compound & space group & case & measured & method & result \\
\hline
wurtzite InP & P63mc & - & InP (F-43m): volume 25.27 Å³/atom (diffraction) & AM05 & cell volume per atom 26 Å3/atom \\
w-BN & P63mc & +3% biaxial strain in the (0001) plane, other dimensions held & - & PET-MAD-S 1.6 (machine-learned potential) & ΔE vs. the undeformed cell 31.87 meV/atom; average of the two in-plane principal stresses (tension taken as positive) 27.04 GPa \\